DFT results

Task: estimate the HSE06 result for dinickel orthosilicate spinel (under biaxial strain of +3% in the (111) plane) (remark: without LO-TO splitting).
Answer: top optical phonon 822 cm⁻¹
In the lab, unstrained Ni2SiO4 (spinel, Fd-3m) shows a highest zone-centre phonon of 849 cm⁻¹ (Raman).

Q: What does rigid-ion Morse (force field) give for Mg3ZnGe2O8 in P-3m1 (remark: without LO-TO splitting)?
A: The top optical phonon is 880 cm⁻¹.

Q: What does rVV10 give for ZrSn2Se4Te2 in P3m1 (+0.75% biaxial strain in the (0001) plane) (remark: without LO-TO splitting)?
A: The top optical phonon is 218 cm⁻¹.

Q: What does r2SCAN+D3(BJ) give for tellurantimony (diantimony tritelluride) (-1.6% strain applied along the [1-100] axis) (remark: without LO-TO splitting)?
A: The top optical phonon is 176 cm⁻¹.
Experimentally, unstrained Sb2Te3 (rhombohedral layered tetradymite type, R-3m) has a highest zone-centre phonon of 165.3 cm⁻¹ (single crystal, 300 K, Raman spectroscopy).

Q: What does r²SCAN give for WC-type niobium(III) nitride in P-6m2 (remark: without LO-TO splitting)?
A: The top optical phonon is 535 cm⁻¹.

Task: estimate the PET-OMat-S (machine-learned potential) result for CaYNi2 in P4/mmm (in the CaYPt2 lattice) (remark: without LO-TO splitting).
Answer: top optical phonon 186 cm⁻¹

Q: What does rVV10 give for Ge2Sc2S2Te3 in R3m (remark: without LO-TO splitting)?
A: The top optical phonon is 337 cm⁻¹.

Q: What does GGA-PBEsol give for SrPb2Bi in P4/mmm (-1.6% biaxial strain in the (110) plane) (remark: without LO-TO splitting)?
A: The top optical phonon is 135 cm⁻¹.

Q: What does PET-OMAD-S (machine-learned potential) give for K2PbSe2 in P-3m1 (remark: without LO-TO splitting)?
A: The top optical phonon is 163 cm⁻¹.

Task: estimate the LDA result for hexagonal diamond Si in P63/mmc (+1.5% biaxial strain in the (0001) plane) (remark: without LO-TO splitting).
Answer: top optical phonon 500 cm⁻¹
In experiments on unstrained Si (4-layer polytype, P63/mmc), the highest zone-centre phonon is 516 cm⁻¹ (powder, Raman at room temperature).

Task: estimate the HSE06 result for CaLiBi in I4/mmm (remark: without LO-TO splitting).
Answer: top optical phonon 288 cm⁻¹

Task: estimate the MACE-MPA-0+D3(BJ) (machine-learned potential) result for digallium trisulfide in C2/m (remark: without LO-TO splitting).
Answer: top optical phonon 387 cm⁻¹
When Ga2S3 (Cc) is measured, the highest zone-centre phonon is 407 cm⁻¹ (powder, Raman scattering).

Task: estimate the GGA-PBEsol result for Sr3PBr3 in Pm-3m (on the lattice of Ca3PBr3) (remark: without LO-TO splitting).
Answer: top optical phonon 249 cm⁻¹

Task: estimate the B3LYP result for Cd5S4Se in R3m (pressure: 8 GPa) (remark: without LO-TO splitting).
Answer: top optical phonon 330 cm⁻¹

Q: What does GGA-PBEsol give for Ca2Pd3As in R-3m (remark: without LO-TO splitting)?
A: The top optical phonon is 244 cm⁻¹.

Q: What does GGA-PBEsol give for MgCdPt2In2 in P-4m2 (under biaxial strain of +2% in the (001) plane) (remark: without LO-TO splitting)?
A: The top optical phonon is 250 cm⁻¹.

Task: estimate the HSE06 result for calcium difluoride in Fm-3m (shear strain of +1.12% between the [110] and [001] directions) (remark: without LO-TO splitting).
Answer: top optical phonon 320 cm⁻¹
Experimentally, unstrained CaF2 (fluorite, Fm-3m) has a highest zone-centre phonon of 320 cm⁻¹ (Raman spectroscopy).

Task: estimate the PET-OMAD-S (machine-learned potential) result for SnGeSi in C2/m (under biaxial strain of -0.8% in the (100) plane) (remark: without LO-TO splitting).
Answer: top optical phonon 439 cm⁻¹

Q: What does GGA-PBEsol give for Li2MgCdP2 in P-4m2 (remark: without LO-TO splitting)?
A: The top optical phonon is 392 cm⁻¹.

Q: What does MACE-MPA-0 (machine-learned potential) give for GaScIn2N4 in Cm (under biaxial strain of -1% in the (100) plane) (remark: without LO-TO splitting)?
A: The top optical phonon is 560 cm⁻¹.

Q: What does GGA-PBEsol give for Na2CuSbS4 in I-42m (remark: without LO-TO splitting)?
A: The top optical phonon is 338 cm⁻¹.

Task: estimate the SevenNet-0+D3(BJ) (machine-learned potential) result for BaAs2O4 in R-3m (remark: without LO-TO splitting).
Answer: top optical phonon 759 cm⁻¹

Q: What does GGA-PBEsol give for TaHf2W3 in P4/mmm (remark: without LO-TO splitting)?
A: The top optical phonon is 176 cm⁻¹.

Q: What does r²SCAN give for Al3NPAs in P3m1 (under biaxial strain of +1% in the (11-20) plane) (remark: without LO-TO splitting)?
A: The top optical phonon is 682 cm⁻¹.